{"formula": "LiTaIrGa", "sg": "F4̄3m", "xc": "DFT-HSE06", "calculated Eg (direct) [eV]": 2.107}
{"formula": "InAl5As6", "sg": "C222", "xc": "DFT-r2SCAN", "calculated Eg (direct) [eV]": 1.856}
{"formula": "Cd₃ZnSe₄", "sg": "Amm2", "case": "+1.2% shear strain between [010] and [100]", "xc": "GLLB-SC", "calculated Eg (direct) [eV]": 1.396}
{"formula": "C", "sg": "Fd3̄m", "experimental value": "smallest direct gap 7.3 eV (diamond)", "xc": "DD-RSH-CAM", "calculated Eg (direct) [eV]": 7.679}
{"formula": "Ge3Si11", "sg": "R3m", "xc": "DFT-PBEsol", "calculated Eg (direct) [eV]": 1.162}
{"formula": "Rb₂AuI", "sg": "P4/mmm", "xc": "BEEF-vdW", "calculated Eg (direct) [eV]": 2.460}
{"formula": "Rb₂CdF₄", "sg": "I4/mmm", "xc": "DFT-HSE06", "calculated Eg (direct) [eV]": 6.961}
{"formula": "rhombohedral CsGeBr₃", "case": "on the lattice of CsGeCl3", "xc": "DFT-HSE06", "remark": "doubtful: the cell's symmetry or starting geometry may have kept it from a lower structure", "calculated Eg (direct) [eV]": 0.992}
{"formula": "Ca₃Ti₂O₇", "sg": "I4/mmm", "experimental value": "Ca3Ti2O7 (Cmc21): band gap 3.94 eV (single crystal, 300 K, optical absorption)", "xc": "r2SCAN+D3(BJ)-ATM", "calculated Eg (direct) [eV]": 2.720}
{"formula": "NaLiZnO₂", "sg": "P3m1", "xc": "TASK", "calculated Eg (direct) [eV]": 3.455}
{"formula": "Zn₅S₂Se₃", "sg": "Imm2", "case": "+2.4% uniaxial strain along [010], other dimensions held", "experimental value": "ZnS0.4Se0.6 (alloy, F-43m): band gap 2.83 eV (film, optical transmittance)", "xc": "r2SCAN50", "calculated Eg (direct) [eV]": 5.095}
{"formula": "KRhS₂", "sg": "P3̄m1", "xc": "DFT-HSE06", "calculated Eg (direct) [eV]": 2.507}
{"formula": "RbNa₂H₃", "sg": "Immm", "xc": "DFT-HSE06", "calculated Eg (direct) [eV]": 4.163, "directional harmonic mean hole mass ⟨1/mh*⟩⁻¹ [m0]": 1.678}
{"formula": "MgHfN2", "sg": "R-3m", "case": "-1% uniaxial strain along [0001]", "xc": "DFT-r2SCAN", "calculated Eg (direct) [eV]": 2.810}
{"formula": "Cd₂Pb₂SeTe₃", "sg": "P3m1", "case": "on the lattice of Cd2Hg2SeTe3", "xc": "WC", "calculated Eg (direct) [eV]": 1.218}
{"formula": "Al₂BAs₃", "sg": "I4̄m2", "case": "-1.5% biaxial strain in the (001) plane", "xc": "DFT-r2SCAN", "calculated Eg (direct) [eV]": 1.235}
{"formula": "Ba₂SeTe", "sg": "R3̄m", "case": "on the lattice of Pb2SeTe", "xc": "DFT-HSE06", "calculated Eg (direct) [eV]": 1.985}
{"formula": "tetragonal TlInTe₂", "sg": "I4/mcm", "xc": "DFT-HSE06", "calculated Eg (direct) [eV]": 1.200}
{"formula": "AuBiS₂", "sg": "R3̄m", "xc": "DSH", "calculated Eg (direct) [eV]": 2.633}
{"formula": "K₂Sb₂STe₂Se", "sg": "P1", "xc": "DFT-HSE06", "calculated Eg (direct) [eV]": 1.766, "directional harmonic mean hole mass ⟨1/mh*⟩⁻¹ [m0]": 1.720}
{"formula": "BeZn₄S₄Te", "sg": "R3m", "case": "-1.2% uniaxial strain along [11-20]", "xc": "DFT-HSE06", "calculated Eg (direct) [eV]": 1.056, "strain energy per atom [meV/atom]": 0.815, "uniaxial stress (+ tensile, − compressive) [GPa]": -1.074}
{"formula": "Al2SnSe", "sg": "I-42d", "case": "+1% biaxial strain in the (110) plane", "xc": "DFT-HSE06", "calculated Eg (direct) [eV]": 1.529}
{"formula": "ZnAl₂SiN₄", "sg": "I4̄2m", "xc": "DFT-HSE06", "calculated Eg (direct) [eV]": 4.759}
{"formula": "KRbLaYTe4", "sg": "P2/m", "xc": "DFT-HSE06", "calculated Eg (direct) [eV]": 2.137}